First-principles data

Q: What does r²SCAN+rVV10 give for CsSnF<sub>5</sub> [P4/mmm]?
A: The magnetic moment is 0.00 μB per atom.

Task: estimate the HSEsol result for CsBa<sub>2</sub>Br<sub>5</sub> [P2<sub>1</sub>/c].
Answer: average volume per atom 36.7 Å³/atom
Experiment gives CsBa2Br5 (P21/c) a volume of 37.36 Å³/atom (diffraction).

Task: estimate the r²SCAN result for Tl<sub>2</sub>HgF<sub>6</sub> [R-3m].
Answer: average volume per atom 19.4 Å³/atom

Q: What does HSE give for ordered Ca<sub>3</sub>Sb<sub>1.5</sub>As<sub>0.5</sub> [R-3c]?
A: The computed bandgap energy is 0.52 eV.